When Rh2MnGa in Fm-3m is calculated with PET-OMat-S (machine-learned potential), the cell volume per atom is 13.8 Å³/atom. When TiCo4Pt in F-43m is calculated with DFT-r2SCAN (remark: doubtful), the cell volume per atom is 12.3 Å³/atom. When Pt5PbGe in P4/mmm is calculated with PET-OMAD-S (machine-learned potential), the cell volume per atom is 16.6 Å³/atom. We ran DFT-r2SCAN on MoNi5 in P-62m (pressure: 5 GPa) and found that its cell volume per atom is 11.0 Å³/atom. We ran DFT-r2SCAN on MgSnPSb in I212121 and found that its cell volume per atom is 29.4 Å³/atom. We ran MACE-MPA-0 (machine-learned potential) on GeZr3SnO10 in R3m and found that its cell volume per atom is 11.0 Å³/atom. We ran HSE12s on cubic perovskite strontium nickelate (remark: doubtful) and found that its cell volume per atom is 11.2 Å³/atom. When WPd2Pt in I4/mmm (+3% biaxial strain in the (001) plane) is calculated with MACE-MPA-0 (machine-learned potential), the cell volume per atom is 15.7 Å³/atom. We ran DFT-HSE06 on Zr2Au4Ga3 in C2/m and found that its cell volume per atom is 18.2 Å³/atom. When LuTaSe4 in P2/c (pressure: 0.5 GPa) is calculated with DFT-PBEsol, the cell volume per atom is 23.5 Å³/atom. When C5As4 in R3c (pressure: 6 GPa) is calculated with DFT (LDA), the cell volume per atom is 11.9 Å³/atom. We ran r2SCAN+rVV10 on CoNi4Al5 in P3m1 (pressure: 2 GPa) and found that its cell volume per atom is 12.3 Å³/atom. When Al2SSe2 in I41md is calculated with MACE-MPA-0+D3(BJ) (machine-learned potential), the cell volume per atom is 26.2 Å³/atom. We ran DFT-PBEsol on Ca4SnTe5 in I4/mmm and found that its cell volume per atom is 31.3 Å³/atom. We ran PBEsol+U on NdCu2BiO2Se2 in P4mm and found that its cell volume per atom is 16.8 Å³/atom. We ran mBEEF on Y2AuMg in Fm-3m ((111) biaxial strain, ε = -2%) and found that its cell volume per atom is 24.1 Å³/atom. We ran DFT-r2SCAN on ScGaInBN4 in Pm and found that its cell volume per atom is 11.6 Å³/atom. We ran PET-OMat-S (machine-learned potential) on Fe6InSb in P4/mmm (+1.2% biaxial strain in the (001) plane) and found that its cell volume per atom is 13.9 Å³/atom. We ran PET-MAD-S 1.6 (machine-learned potential) on WMo11 in Immm and found that its cell volume per atom is 15.8 Å³/atom. We ran r2SCAN+rVV10 on Ge8SiC7 in P3m1 (+1.6% biaxial strain in the (0001) plane) and found that its cell volume per atom is 14.0 Å³/atom. We ran DFT-PBEsol on Mo2IrO6 in P-3m1 (pressure: 7.5 GPa) (remark: not the ground state) and found that its cell volume per atom is 9.5 Å³/atom. We ran DFT-PBEsol on NaHoO2 in C2/m (50% unlike-species pairs, P2/m ordering) and found that its cell volume per atom is 13.6 Å³/atom. When K2SrZn2Se3S in P1 is calculated with SevenNet-0 (machine-learned potential), the cell volume per atom is 28.8 Å³/atom. In experiments on BaIn2O4 (P21/c), the volume is 14.68 Å³/atom (diffraction). We ran rev-vdW-DF2 on BaIn2O4 in R-3m and found that its cell volume per atom is 17.4 Å³/atom. We ran HISS on Na2MnS2 in Ibam (remark: not the ground state) and found that its cell volume per atom is 22.5 Å³/atom. We ran DFT-r2SCAN on PbGeTe6 in P4/mmm ((110) biaxial strain, ε = +1.6%) and found that its cell volume per atom is 32.1 Å³/atom. We ran AM05 on Cr2WCo5 in Cmmm and found that its cell volume per atom is 10.8 Å³/atom. When Ba2Co2Rh2As3P in C2 (at 4.5 GPa) is calculated with DFT-PBEsol, the cell volume per atom is 18.7 Å³/atom. We ran MACE-MPA-0 (machine-learned potential) on IrAlO4 in I4_1md (+1% [110] uniaxial strain) and found that its cell volume per atom is 10.1 Å³/atom. We ran DFT-r2SCAN on RbHg4P3 in R-3m and found that its cell volume per atom is 26.3 Å³/atom. We ran SG4 on ScHfIn in P4/nmm and found that its cell volume per atom is 22.9 Å³/atom. When Lu2Si2S7 in C2/m is calculated with BLYP+D3, the cell volume per atom is 24.2 Å³/atom.